Computed values

Sr2CuAsO6 in Fm-3m by DFT-LDA → density of states N(E) averaged over approximately EF ± 0.2 eV 0.541 states/eV per atom
InAl2Sb3 in Imm2 by PW91 → theoretical lowest direct band-gap energy E_dir 0.807 eV
GaAlS3 in C2/m by DFT (PBE) → density 3.276 g/cm^3, average nearest-neighbor distance 2.330 Å, cell parameter a 15.53 Å, unit cell dimension b 3.658 Å, unit-cell parameter c 7.060 Å, lattice parameter β (conventional cell) 102.9 °
TiO2 in P3_221, -1.5% biaxial strain in the (0001) plane by GFN1-xTB (tight binding) → harmonic mean of the directional hole effective masses 2.675 m0, strain-induced change in total energy 1.499 meV per atom, average in-plane stress (tensile positive) -0.815 GPa [measured: unstrained TiO2 (anatase, I41/amd): hole mass = 0.8 m_e]
Fe2CoPt in Amm2 by EAM (force field) → volume 11.9 Å3/atom
orthorhombic CaBr2, -1% uniaxial strain along [010] by DFT (PBEsol) → CBM effective mass 0.78 m0
ZrMo5N6 in C2/m by r²SCAN+rVV10 → density of states N(E) averaged over approximately EF ± 0.4 eV 0.406 states/eV per atom
Ru2PtNiSi8 in R3m by DFT (PBE) → E_f -0.34 eV/atom
GaAlN2 in P-6m2 by WC → theoretical lowest direct band-gap energy E_dir 1.844 eV
Mn2FeCo3Ni6 in Pmm2, +1.6% biaxial strain in the (001) plane by DFT (PBE) → volume 11.4 Å3/atom
BaCd2P2 in P-3m1, +1.6% biaxial strain in the (0001) plane by DFT (PBE) → theoretical bandgap energy 0.62 eV [measured: unstrained BaCd2P2 (P-3m1): band gap = 1.46 eV (powder, photoluminescence)]
Zr3Ta3Mo2Si4 in Amm2 by r2SCAN meta-GGA → E_f -0.55 eV/atom